palladium chromium telluride PdCrTe₄ (P2/m, #10) / r²SCAN+rVV10 / lattice constant a: 5.593 angstrom / lattice constant b: 4.012 angstrom / length of lattice vector c: 6.847 angstrom / D_calc: 7.229 g/cc / average nearest-neighbor distance: 2.697 angstrom / β angle of the conventional unit cell: 90.12 °
BaMgAsH (P4/nmm, #129) / hybrid DFT (HSE06) / lattice constant a: 4.403 angstrom / length of lattice vector c: 9.511 angstrom / D_calc: 4.280 g/cc / average nearest-neighbor distance: 2.672 angstrom
Ti-W compound Ti₇W₅ (Cmmm, #65), (001) in-plane biaxial strain of -3% / DFT (r2SCAN) / lattice constant a: 6.243 angstrom / lattice constant b: 18.56 angstrom / length of lattice vector c: 3.299 angstrom / D_calc: 10.90 g/cc / average nearest-neighbor distance: 2.708 angstrom / shortest center-to-vertex distance in the Ti coordination polyhedron: 2.675 angstrom
sodium copper vanadium sulfide NaCu₂VS₄ (P4̄2m, #111), [110] axis strained uniaxially by -1.2% / hybrid DFT (HSE06) / lattice constant a: 5.424 angstrom / length of lattice vector c: 6.873 angstrom / D_calc: 2.704 g/cc / average nearest-neighbor distance: 2.279 angstrom / shortest center-to-vertex distance in the S coordination polyhedron: 2.167 angstrom / first-shell S bond distance (max.): 2.306 angstrom
Pb₅SnS₃Te₃ (P3m1, #156) / hybrid DFT (HSE06) / lattice constant a: 4.390 angstrom / length of lattice vector c: 21.52 angstrom / D_calc: 7.556 g/cc / average nearest-neighbor distance: 3.081 angstrom / shortest center-to-vertex distance in the Sn coordination polyhedron: 2.950 angstrom / first-shell Sn bond distance (max.): 3.157 angstrom
TiVB2 (Pmc21), at 5 GPa / DFT (r2SCAN) / lattice constant a: 2.975 angstrom / lattice constant b: 4.424 angstrom / length of lattice vector c: 5.838 angstrom / D_calc: 5.206 g/cc / average nearest-neighbor distance: 2.021 angstrom / shortest center-to-vertex distance in the B coordination polyhedron: 1.777 angstrom
copper chromium aluminum selenide CuCr₄AlSe₈ (F4̄3m, #216) / DFT (PBEsol) / lattice constant a: 10.37 angstrom / D_calc: 5.543 g/cc / average nearest-neighbor distance: 2.422 angstrom / shortest center-to-vertex distance in the Al coordination polyhedron: 2.413 angstrom / first-shell Al bond distance (max.): 2.413 angstrom
cobalt nickel tantalum silicide Co₆NiTa₂Si₂ (P3m1, #156) / DFT (r2SCAN) / lattice constant a: 3.930 angstrom / length of lattice vector c: 9.813 angstrom / D_calc: 10.51 g/cc / average nearest-neighbor distance: 2.344 angstrom
indium bismuth sulfide InBiS₂ (P2/c, #13) / DFT (PBEsol) / lattice constant a: 8.264 angstrom / lattice constant b: 3.616 angstrom / length of lattice vector c: 6.644 angstrom / D_calc: 6.544 g/cc / average nearest-neighbor distance: 2.618 angstrom / β angle of the conventional unit cell: 97.44 °
nickel aluminum silicide Ni₉Al₂Si (P4/mmm, #123), at 3 GPa / DFT (r2SCAN) / lattice constant a: 3.489 angstrom / length of lattice vector c: 10.46 angstrom / D_calc: 7.962 g/cc / average nearest-neighbor distance: 2.445 angstrom / shortest center-to-vertex distance in the Al coordination polyhedron: 2.467 angstrom / first-shell Al bond distance (max.): 2.500 angstrom
ordered HgSe₀.₈Te₀.₂ (R3m, #160), (0001) in-plane biaxial strain of -3% / DFT (r2SCAN) / lattice constant a: 4.302 angstrom / length of lattice vector c: 55.81 angstrom / D_calc: 8.053 g/cc / average nearest-neighbor distance: 2.665 angstrom / shortest center-to-vertex distance in the Te coordination polyhedron: 2.785 angstrom / first-shell Te bond distance (max.): 2.812 angstrom
TiSiC₂ (R3m, #160), R3m-ordered, unlike-pair fraction 25% / DFT (r2SCAN) / lattice constant a: 3.185 angstrom / length of lattice vector c: 31.99 angstrom / D_calc: 3.545 g/cc / average nearest-neighbor distance: 1.936 angstrom
C₁₄H₁₂CoN₂O₁₀ (P1̄, #2), at 8 GPa / r²SCAN+rVV10 / lattice constant a: 4.713 angstrom / lattice constant b: 5.974 angstrom / length of lattice vector c: 10.70 angstrom / D_calc: 2.518 g/cc / average nearest-neighbor distance: 1.168 angstrom / shortest center-to-vertex distance in the Co coordination polyhedron: 1.874 angstrom
Mn-Fe-Ni compound Mn₂Fe₂Ni₃ (R3m, #160), at 5 GPa / DFT (PBEsol) / lattice constant a: 2.417 angstrom / length of lattice vector c: 41.92 angstrom / D_calc: 9.338 g/cc / average nearest-neighbor distance: 2.399 angstrom / shortest center-to-vertex distance in the Fe coordination polyhedron: 2.355 angstrom / first-shell Fe bond distance (max.): 2.456 angstrom
Ti₃NbC₂N₂ (R3m, #160) / DFT (r2SCAN) / lattice constant a: 3.060 angstrom / length of lattice vector c: 29.96 angstrom / D_calc: 5.917 g/cc / average nearest-neighbor distance: 2.143 angstrom
C6H18AlCl3N2 (Pnma), -1% uniaxial strain along [100] / HSE06+D3 / lattice constant a: 9.342 angstrom / lattice constant b: 9.918 angstrom / length of lattice vector c: 12.88 angstrom / D_calc: 1.400 g/cc / average nearest-neighbor distance: 1.259 angstrom / shortest center-to-vertex distance in the Al coordination polyhedron: 2.163 angstrom; vs experiment: C6H18AlCl3N2 (Pnma): a = 9.645, b = 9.994, c = 12.918 Å (203 K, diffraction, on the paper's own axes)